Formula; Symmetry; Case; Functional; Remark; Result; measured
CuInSnO4; Imma, no. 74; -; DFT (PBEsol); -; "lattice constant a 6.037 Å; unit-cell parameter b 6.430 Å; unit-cell edge length c 9.158 Å; density 6.747 g/cm^3; ⟨dNN⟩ 2.063 Å; mean bond length at the In site for 6-fold coordination 2.186 Å"; -
ordered Ta1.5Nb0.5O5; Pm, no. 6; -; r2SCAN meta-GGA; -; "lattice constant a 5.627 Å; unit-cell parameter b 3.564 Å; unit-cell edge length c 12.06 Å"; -
CdInGaO4; Imma, no. 74; F(O) center (next to 1 Cd, 1 Ga and 2 In), substitution level 1/16; DFT (PBE); -; "lattice constant a 6.247 Å; unit-cell parameter b 6.573 Å; unit-cell edge length c 9.165 Å; average of the 4 shortest interatomic distances from the doping site 2.343 Å; lattice volume change on a per-atom basis 1.850 %"; -
YSc2InN4; Pmmm; S substituting for N (next to 2 In, 2 Sc and 2 Y), 1 in 16; DFT (PBEsol); -; "lattice constant a 3.310 Å; unit-cell parameter b 4.695 Å; unit-cell edge length c 6.544 Å; average of the 6 shortest interatomic distances from the doping site 2.499 Å; lattice volume change on a per-atom basis 3.068 %"; -
InGa2Sb3; P3m1, no. 156; -; DFT (PBEsol); -; "lattice constant a 4.419 Å; unit-cell edge length c 10.85 Å; density 5.607 g/cm^3; ⟨dNN⟩ 2.674 Å; min. internuclear distance 2.644 Å"; -
CoCuAl; -; (100) surface slab, ca. 7 Å thick; DFT (PBE); doubtful; "lattice constant a 2.868 Å; unit-cell parameter b 8.742 Å; ⟨dNN⟩ 2.444 Å; distance between the outermost atomic planes 5.925 Å"; -
Hf3VSe8; -; sheet; DFT (PBEsol); doubtful; "lattice constant a 7.199 Å; distance between the outermost atomic planes 3.267 Å"; -
RuCuGa4; Pmmm, no. 47; Mo(Ru) center, substitution level 1/4; DFT-LDA; -; "lattice constant a 3.206 Å; unit-cell parameter b 4.324 Å; unit-cell edge length c 6.572 Å; average of the 8 shortest interatomic distances from the doping site 2.572 Å; lattice volume change on a per-atom basis 1.725 %"; -
alpha-Ti; P6_3/mmc, no. 194; In(Ti) center, substitution level 1/36; DFT (PBEsol); -; "lattice constant a 2.903 Å; unit-cell edge length c 4.614 Å; average of the 12 shortest interatomic distances from the doping site 2.902 Å; lattice volume change on a per-atom basis 0.626 %"; -
rhombohedral perovskite BiAlO3; -; -; r2SCAN meta-GGA; -; "lattice constant a 5.369 Å; unit-cell edge length c 13.33 Å"; a = 5.375, c = 13.391 Å (powder)
Ti3Co3GeSi2; P31m, no. 157; -; DFT (PBE); -; "lattice constant a 6.046 Å; unit-cell edge length c 3.773 Å"; -
ZrC; -; (001) surface slab, ca. 9 Å thick; DFT (PBEsol); -; "lattice constant a 3.300 Å; ⟨dNN⟩ 2.282 Å; distance between the outermost atomic planes 6.973 Å"; -
ordered Hf0.2Zr0.8N; C2/m, no. 12; -; DFT (PBE); -; "lattice constant a 10.77 Å; unit-cell parameter b 3.236 Å; unit-cell edge length c 7.950 Å"; -
Sc2O3; R-3c, no. 167; -; DFT (PBE); -; "lattice constant a 5.361 Å; unit-cell edge length c 14.33 Å"; -
InGaZnO4; R3m, no. 160; Sn(Ga) center, substitution level 1/4; r2SCAN meta-GGA; -; "lattice constant a 3.357 Å; unit-cell edge length c 25.99 Å; average of the 5 shortest interatomic distances from the doping site 2.031 Å; lattice volume change on a per-atom basis 3.711 %"; -
Sn3S4Se2; Cm, no. 8; -; PBE+D3(BJ); -; "lattice constant a 19.34 Å; unit-cell parameter b 3.727 Å; unit-cell edge length c 5.884 Å; density 5.031 g/cm^3; ⟨dNN⟩ 2.614 Å; conventional unit-cell parameter β 90.03 degrees"; -
TiVO4; Cmmm; -; DFT (PBE); -; "lattice constant a 6.518 Å; unit-cell parameter b 6.578 Å; unit-cell edge length c 2.906 Å; density 4.340 g/cm^3; ⟨dNN⟩ 1.937 Å; mean bond length at the Ti site for 6-fold coordination 1.971 Å"; -
Ca4Al6O13; I-43m, no. 217; F(O) center (4-fold site), substitution level 1/26; DFT (PBE); -; "lattice constant a 8.929 Å; average of the 4 shortest interatomic distances from the doping site 2.546 Å; lattice volume change on a per-atom basis 1.892 %"; -
Na3CaYSe4; P-43m, no. 215; -; r2SCAN meta-GGA; -; lattice constant a 6.519 Å; -
Cs2NaInCl6; Fm-3m, no. 225; -; r2SCAN meta-GGA; -; "lattice constant a 10.55 Å; density 3.482 g/cm^3; ⟨dNN⟩ 2.791 Å; min. internuclear distance 2.528 Å"; a = 10.536 Å (powder X-ray diffraction)
SnSSe; Cm, no. 8; As(Se) center (site 3 of 3), doped with 25% arsenic; DFT (PBE); -; "lattice constant a 13.02 Å; unit-cell parameter b 7.435 Å; unit-cell edge length c 7.731 Å; average of the 3 shortest interatomic distances from the doping site 2.758 Å; lattice volume change on a per-atom basis -0.896 %"; -
Rb2Sn2O3; R-3m, no. 166; -; DFT (PBE); -; "lattice constant a 6.232 Å; unit-cell edge length c 15.32 Å"; a = 6.086, c = 15.101 Å (diffraction)
Li4Co3OF8; Cm, no. 8; -; r2SCAN meta-GGA; -; "lattice constant a 9.600 Å; unit-cell parameter b 2.821 Å; unit-cell edge length c 11.29 Å"; -
TiSi2O6; C2; Nb substituting for Ti, 1 in 4; DFT (PBEsol); -; "lattice constant a 9.524 Å; unit-cell parameter b 4.927 Å; unit-cell edge length c 5.741 Å; average of the 4 shortest interatomic distances from the doping site 1.892 Å; lattice volume change on a per-atom basis 2.064 %"; -
ordered Hf0.25Zr0.75O2; Pmm2, no. 25; Y(Zr) center (site 2 of 2), substitution level 1/12; DFT (PBE); -; "lattice constant a 3.644 Å; unit-cell parameter b 7.269 Å; unit-cell edge length c 5.265 Å; average of the 4 shortest interatomic distances from the doping site 2.248 Å; lattice volume change on a per-atom basis 0.968 %"; -
In2GaAlSb4; P3m1, no. 156; -; DFT (PBE); -; "lattice constant a 4.531 Å; unit-cell edge length c 14.96 Å"; -
Ni2PAsS2; P2_1, no. 4; -; DFT (PBE); -; "lattice constant a 5.629 Å; unit-cell parameter b 5.632 Å; unit-cell edge length c 5.636 Å; density 5.342 g/cm^3; ⟨dNN⟩ 2.263 Å; conventional unit-cell parameter β 90.20 degrees"; -
hexagonal La2O2S; -; -; DFT (PBEsol); -; "lattice constant a 4.021 Å; unit-cell edge length c 6.879 Å"; a = 4.051, c = 6.943 Å (A-type rare earth oxide)
TaWGeSi3; Amm2; Zn substituting for Si (next to 5 Si, 2 Ta and 3 W), 1 in 18; DFT (PBEsol); -; "lattice constant a 4.606 Å; unit-cell parameter b 4.606 Å; unit-cell edge length c 8.098 Å; average of the 10 shortest interatomic distances from the doping site 2.690 Å; lattice volume change on a per-atom basis 0.438 %"; -
Ti3CN2; C2/m, no. 12; -; r2SCAN meta-GGA; -; "lattice constant a 9.540 Å; unit-cell parameter b 4.266 Å; unit-cell edge length c 6.044 Å; density 5.224 g/cm^3; ⟨dNN⟩ 2.117 Å; conventional unit-cell parameter β 108.4 degrees"; -
PbCdI4; P3m1; -; PBE+D3(BJ); -; "lattice constant a 4.368 Å; unit-cell edge length c 13.95 Å"; -
NaLiNb2O6; R3; N substituting for O (3-fold site), 8.33% N; DFT (PBEsol); -; "lattice constant a 5.363 Å; unit-cell edge length c 13.85 Å; average of the 3 shortest interatomic distances from the doping site 2.174 Å; lattice volume change on a per-atom basis 1.824 %"; -